- SrGa2Se4 (Cccm): rSCAN CBM effective mass 0.37 mₑ
- InGaP2 (P3m1): PBE+D3(BJ) CBM effective mass 0.07 mₑ; vs experimental value: InGaP2 (alloy, F-43m): electron mass = 0.092 m_e (film, optically detected cyclotron resonance)
- BaCaHf2O6 (P4/mmm): GGA-PBEsol CBM effective mass 0.47 mₑ
- ordered PbZr₀.₅Ti₀.₅O₃ (P4/mmm): r²SCAN (remark: doubtful) CBM effective mass 0.84 mₑ
- Cd1 Mg1 Te3 Zn1 (P3m1): r²SCAN CBM effective mass 0.14 mₑ
- Be1 Cd2 Hg1 Se4 (Pmm2): LDA CBM effective mass 0.07 mₑ
- GeSi5N8 (Pm): revPBE CBM effective mass 0.52 mₑ
- ordered In₀.₅Ga₀.₃₇₅Al₀.₁₂₅N (Pm): AM05 CBM effective mass 0.08 mₑ
- TiSiO4 (Cmmm): LDA+U CBM effective mass 0.90 mₑ
- ordered Mg₀.₄Zn₀.₆O (Imm2), -1.5% biaxial strain in the (010) plane: r²SCAN CBM effective mass 0.28 mₑ
- ordered Ga₀.₂₅Al₀.₇₅N (P4̄3m): LDA (remark: doubtful: the result may have an error that comes from the set-up or the analysis) CBM effective mass 0.44 mₑ
- 24R-carborundum, +1.2% shear strain between [0001] and [1-100]: PBE+D3(BJ) CBM effective mass 0.46 mₑ; vs experimental value: unstrained SiC (6H, P63mc): electron mass = 0.69 m_e